[DFT-PBE] antifluorite disodium selenide [Fm-3m, #225], pressure: 0.5 GPa: calculated direct gap E_g,dir = 2.177 eV
[PET-MAD-S 1.6 (machine-learned potential)] fluorite-type lutetium dihydride [Fm-3m, #225], +1.5% (001) biaxial strain: minimum optical phonon frequency ω_min at the Γ point (imaginary modes negative) = 1028 1/cm
[PET-OMAD-S (machine-learned potential)] wurtzite aluminium nitride, pressure: 10 GPa: modulus of rigidity (Hill average) = 119.1 GPa, Young's modulus E in the Hill approximation = 306.6 GPa, C11 = 427.0 GPa, C12 = 180.0 GPa, C13 = 138.3 GPa, C33 = 393.6 GPa [lab value: AlN (P63mc) at ambient pressure: shear modulus 131 GPa (ceramic, average over several tests, plate impact tests), Young's modulus 340 GPa, C12 148.5 GPa (single crystal, 300 K), C13 100 GPa; AlN (wurtzite, P63mc) at ambient pressure: C11 411 GPa (single crystal, Brillouin scattering), C33 395 GPa]
[PET-MAD-S 1.6 (machine-learned potential)] AuCu3-type In3Y [Pm-3m, #221], +0.5% (001) biaxial strain: total energy per atom referenced to zero strain = 0.308 meV atom⁻¹, avg. in-plane stress (+ = tension) = 0.400 GPa
[DFT-PBE] zinc-blende ZnSe [F-43m], +1% biaxial strain in the (001) plane: volume per atom = 23.8 Å3/atom [lab value: unstrained ZnSe (F-43m): volume 22.55 Å³/atom (diffraction)]
[DFT (r2SCAN)] AlZrC2 [R-3m]: volume per atom = 11.5 Å3/atom
[DFT-PBEsol] zinc-blende cadmium(II) telluride, +1% (001) biaxial strain: total energy per atom referenced to zero strain = 0.685 meV atom⁻¹, avg. in-plane stress (+ = tension) = 0.392 GPa
[DFT-PBEsol] zinc-blende beryllium selenide: lattice thermal conductivity at 300 K, averaged over x, y and z = 110.0 W/mK, average κ_L at 300 K (isotopically pure) = 268.5 W/mK
[DFT-PBEsol] delta-AuSn [P63/mmc]: a-axis lattice constant = 4.336 Å, c-axis lattice parameter = 5.540 Å, crystal density = 11.62 g/cc, ⟨d_NN⟩ = 2.816 Å [lab value: a = 4.31, c = 5.51 Å (NiAs type), density 11.833 g/cm³ (287.8 K, specific gravity of alloy at this composition)]
[PET-OMAD-S (machine-learned potential)] tetragonal Bi2Ni2ScY [P-4m2, #115]: volume per atom = 20.7 Å3/atom
[DFT (r2SCAN)] fcc iridium, under +6.75% shear between [001] and [110]: EPC constant λ = 0.515, electron mean free path λ (300 K) = 7.138 nm [lab value: unstrained Ir (Fm-3m): electron–phonon coupling constant 0.33 (by McMillan's formula, from Tc and Debye temperature, assuming mu* = 0.13)]
[DFT (r2SCAN)] trigonal VNbC [P3m1, #156]: volume per atom = 12.5 Å3/atom